Crystal  Symmetry  System  Theory  Remark  Result  experiment
AlGa2In4P7  R3m, No. 160  neutral indium vacancy (VIn) (site 4 of 4), supercell of 42 atoms  r²SCAN  doubtful: the moment doesn't fit the electron count, so bands are partly filled on this k-mesh  calculated widest gap near the Fermi level 0.331 eV; calculated gap between filled and empty levels 0.000 eV  -
ordered RbSbS0.5Se1.5  P1, No. 1  substitutional phosphorus impurity at the selenium site (PSe) (site 1 of 3), 1 of 12 replaced  DD-RSH-CAM  doubtful  calculated widest gap near the Fermi level 1.387 eV  -
Zn2Tl12Ba7S14  P1, No. 1  middle dopant pair  HSE  -  calculated widest gap near the Fermi level 1.615 eV; calculated gap between filled and empty levels 1.615 eV  -
γ-silicon nitride  Fd-3m, No. 227  substitutional rhodium impurity at the silicon site (RhSi) (4-fold site), doped with 16.7% rhodium  LAK  doubtful: the moment doesn't fit the electron count, so bands are partly filled on this k-mesh  calculated widest gap near the Fermi level 2.195 eV; calculated gap between filled and empty levels 0.000 eV  undoped Si3N4 (Fd-3m): band gap 5.05 eV
anti-K2NiF4-type Bi2Ca4O  -  substitutional chlorine impurity at the oxygen site (ClO), 1 of 5 replaced  HSE  -  calculated widest gap near the Fermi level 1.533 eV; calculated gap between filled and empty levels 0.000 eV  -
LiBeAs  P63mc  -  r²SCAN  -  calculated widest gap near the Fermi level 1.730 eV; calculated gap between filled and empty levels 1.730 eV  -
In2LaCsI6  R3, No. 146  substitutional cadmium impurity at the indium site (CdIn) (site 1 of 2), doped with 25% cadmium  N12-SX  -  calculated widest gap near the Fermi level 1.194 eV; calculated gap between filled and empty levels 0.616 eV; net spin moment of the cell 1 μB; largest spin moment on one atom 0.331 μB  -
tristrontium silicate  P4/ncc, No. 130  substitutional silver impurity at the strontium site (AgSr) (6-fold site), 1 of 12 replaced  r²SCAN  -  calculated widest gap near the Fermi level 3.485 eV; calculated gap between filled and empty levels 0.242 eV  -
FeCaO2Cl  C2/m, No. 12  substitutional silver impurity at the calcium site (AgCa), 1 of 6 replaced  B3LYP  not the ground state  calculated widest gap near the Fermi level 1.392 eV; calculated gap between filled and empty levels 1.392 eV; net spin moment of the cell 29 μB; largest spin moment on one atom 4.109 μB  -
CdCu2SiS2Te2  Fmm2, No. 42  substitutional bismuth impurity at the tellurium site (BiTe), 1 of 8 replaced  HSE  -  calculated widest gap near the Fermi level 0.434 eV; calculated gap between filled and empty levels 0.000 eV  -
Li4TeO5  P-1, No. 2  substitutional fluorine impurity at the oxygen site (FO) (site 5 of 5), 1 of 20 replaced  HISS  -  calculated widest gap near the Fermi level 2.309 eV; calculated gap between filled and empty levels 2.164 eV; net spin moment of the cell 1 μB; largest spin moment on one atom 0.208 μB  -
ordered PbSe0.5Te0.5  I41/amd, No. 141  -  HSE  -  calculated widest gap near the Fermi level 0.838 eV; calculated gap between filled and empty levels 0.838 eV  PbSe0.5Te0.5 (alloy, Fm-3m): band gap 0.3 eV (300 K, optical gap)